Simulation summary

Within B3LYP, Pb5(PO4)3Cl in P63/m is found to have a cell parameter a of 10.262 angstrom and a cell length c of 7.389 angstrom. Experimentally, it has a = 9.977 Å (apatite).
Within r²SCAN, β-AlCo is found to have a cell parameter a of 2.827 angstrom. Experimentally, it has a = 2.854 Å (β).
Within revPBE, AgTe2Tl in I-4m2, tetragonal is found to have a cell parameter a of 3.626 angstrom and a cell length c of 19.167 angstrom. Experimentally, it has a = 3.92, c = 15.22 Å (298 K).
Within PBE, L12 Al3Li is found to have a cell parameter a of 4.026 angstrom. In the lab, it shows a = 4.01 Å (δ' (L1_2), precipitate in Al-Li alloys).
Ba3Er2P4S16 in Pbcn, orthorhombic was studied in vdW-DF3-opt2, where its cell parameter a equals 18.959 angstrom, its cell length b equals 10.181 angstrom and its cell length c equals 12.522 angstrom. Experimentally, Ba3Er2P4S16 (Pbcn) has a = 19.078, b = 10.241, c = 12.568 Å (293 K, diffraction, on the paper's own axes).
Within r2SCAN0, BrFeO5Te2 in P21/c, monoclinic is found to have a cell parameter a of 13.508 angstrom, a cell length b of 6.587 angstrom, a cell length c of 14.357 angstrom and a unit-cell angle β of 108.19 deg.
cubic Laves phase LaPt2 was studied in r2SCAN+D4, where its cell parameter a equals 7.799 angstrom. Experiment gives it a = 7.774 Å (diffraction).
Within revPBE+D3, Ni3S4 in Fd-3m (remark: D3 may have made this false) is found to have a cell parameter a of 9.329 angstrom. Measurements on it find a = 9.48 Å.